DFT results

[WC] tetragonal AlFeGe (space group I4mm, tetragonal): cell volume per atom = 13.0 Å3/atom
[vdW-DF3-opt1] monoclinic Ti3Hf3Y4O18 (space group Cm, monoclinic) (remark: doubtful): average electron effective mass = 1.15 m0
[LAK] tetragonal KSbSe2 (space group P4/mbm, tetragonal): cell volume per atom = 30.9 Å3/atom; vs observed: KSbSe2 (P-1): volume = 30.48 Å³/atom (diffraction)
[DFT (PBEsol)] TiAlO3 (space group Pnma), +3% uniaxial strain along [010], other dimensions held: density of electronic states g(E) within roughly 0.4 eV on either side of the Fermi level = 0.428 states/eV per atom, degree of spin polarisation around E_F = 97.77 %, maximum spin magnetic moment on a single atom = 0.903 μ_B, E(ε) − E(0) = 5.052 meV atom⁻¹, longitudinal stress in uniaxial tension (+) or compression (−) = 6.246 GPa
[HSE06 hybrid DFT] tetragonal SnAg2MgSe4 (space group I-42m, tetragonal), biaxially strained by +1.5% in the (110) plane, cell otherwise fixed: computed E_gap = 1.03 eV
[SCAN] Ba5Bi2OSe (space group P4/mmm): average electron effective mass = 0.22 m0
[r2SCAN meta-GGA] tetragonal Cu2Rh4HfSi (space group P4/mmm, tetragonal): cell volume per atom = 13.6 Å3/atom
[PBEsol+DMFT] monoclinic Zn3Mn2MgS2Se4 (space group Cm, monoclinic): max. long-lived d moment (PM state) = 4.808 μ_B, largest instantaneous d-electron local moment = 4.828 μ_B
[HSE06+D3] BSe (space group R-3m): cell length a = 3.234 angstrom, c = 21.72 angstrom, calculated density = 4.547 g cm⁻³, average nearest-neighbor distance ⟨d_NN⟩ = 1.881 angstrom, shortest Se–X distance (X in the first shell) = 2.078 angstrom, longest Se bond length in the first coordination shell = 2.078 angstrom
[r2SCAN meta-GGA] monoclinic Co3Pt2Mn (space group C2/m, monoclinic), -0.75% axial strain in the [010] direction: density of electronic states g(E) within roughly 0.2 eV on either side of the Fermi level = 0.704 states/eV per atom, degree of spin polarisation around E_F = -54.61 %, maximum spin magnetic moment on a single atom = 3.799 μ_B
[BEEF-vdW] cubic vanadium dioxide (VO2) (space group Fm-3m, cubic): computed E_gap = 0.00 eV; vs observed: VO2 (phase not stated): optical gap = 0.6 eV (semiconducting low-temperature phase, approximate, gradual absorption edge, optical absorption)
[TASK] wolframite indium tantalate, ε_biax = +1% in the (001) plane: computed E_gap = 4.88 eV